{"formula": "chalcopyrite ZnSiP2", "sg": "I-42d, #122", "case": "Hf substitutional on Zn (Hf_Zn), sublattice concentration 1/8", "observed": "undoped ZnSiP2 (I-42d): band gap = 2.07 eV (experimental pseudodirect gap quoted from Landolt-Börnstein)", "xc": "DFT-HSE06", "remark": "doubtful: a hybrid seldom loses a moment, so this one has probably kept a false state from its start", "computed widest gap near the Fermi level [eV]": 1.512, "computed gap between filled and empty levels [eV]": 0.000, "net spin moment of the cell [μB]": 0.000, "largest spin moment on one atom [μB]": 0.000}
{"formula": "orthorhombic ordered Cd0.25Hg0.75S0.25Te0.75", "sg": "Amm2, #38", "case": "Ag substitutional on Cd (Ag_Cd), sublattice concentration 1/4", "xc": "DFT-PBEsol", "computed gap between filled and empty levels [eV]": 0.000}
{"formula": "Ce2Ru2Al", "case": "(010) slab, thickness ≈ 10 Å, La substituted for the outermost Ce", "xc": "DFT (LDA)", "density of states within about 0.2 eV of the Fermi level [states/eV per atom]": 0.986}
{"formula": "Cu5Al", "sg": "P-62m", "case": "(10-10) surface, 11.5 Å film", "xc": "r²SCAN+D4", "surface energy [J/m²]": 2.14}
{"formula": "tetragonal ordered W0.5Mo0.5Si(110) surface", "sg": "P4mm, #99", "case": "8.9 Å thick", "xc": "MS-PBEl", "density of states within about 0.2 eV of the Fermi level [states/eV per atom]": 0.454}
{"formula": "tetragonal In3O4", "sg": "I4_1/amd, #141", "case": "Zn substitutional on In (Zn_In) (4-fold site), sublattice concentration 1/12", "xc": "DFT-r2SCAN", "substitution energy [eV]": -0.83}
{"formula": "tetragonal Mg3Au2In(101) surface", "sg": "P4/mmm, #123", "case": "9.4 Å thick", "xc": "DFT-HSE06", "remark": "doubtful", "density of states within about 0.2 eV of the Fermi level [states/eV per atom]": 0.295}
{"formula": "triclinic MgCd3Hg2Te6", "sg": "P1, #1", "case": "P substitutional on Te (P_Te) (site 1 of 6), sublattice concentration 1/12", "xc": "v2-sregTM", "computed widest gap near the Fermi level [eV]": 0.579, "computed gap between filled and empty levels [eV]": 0.000}
{"formula": "Cr2GaC MAX phase", "sg": "P63/mmc", "case": "Pb substituting for Ga, 25% Pb", "xc": "PBEsol+SOC", "density of states within about 0.4 eV of the Fermi level [states/eV per atom]": 0.974, "net spin moment of the cell [μB]": 0.770, "largest spin moment on one atom [μB]": 0.405, "largest orbital moment on one atom, in size [μB]": 0.004}
{"formula": "YScInN3", "sg": "P4/nmm", "case": "(100) surface, 9.9 Å film", "xc": "DFT-HSE06", "surface energy [J/m²]": 2.09}
{"formula": "V3WAl2C2", "sg": "P3m1", "case": "neutral W vacancy, 32-atom cell, from the pure elements", "xc": "DFT-PBEsol", "formation energy [eV]": 2.17}
{"formula": "rhombohedral Co2Pd2Ni3", "sg": "R3m, #160", "xc": "EAM (force field)", "volume [Å³ per atom]": 12.3}
{"formula": "rhombohedral KIO3", "sg": "R3c, #161", "case": "Cd substitutional on K (Cd_K), sublattice concentration 1/6", "xc": "DFT-PBEsol", "substitution energy [eV]": 3.43}
{"formula": "monoclinic ordered In0.7Ga0.1Al0.2P0.6As0.4", "sg": "C2, #5", "xc": "DFT-HSE06", "volume [Å³ per atom]": 25.0}
{"formula": "tetragonal SnPt11Al4", "sg": "P4/mmm, #123", "case": "middle pair", "xc": "DFT-HSE06", "remark": "doubtful: it includes the strain energy of another functional's geometry", "interaction energy of the pair (negative for attraction) [eV]": 0.710}
{"formula": "Hf3Si2", "sg": "P4/mbm", "case": "Pb substituting for Hf (6-fold site), 1 in 18", "xc": "optB88-vdW", "density of states within about 0.4 eV of the Fermi level [states/eV per atom]": 0.604}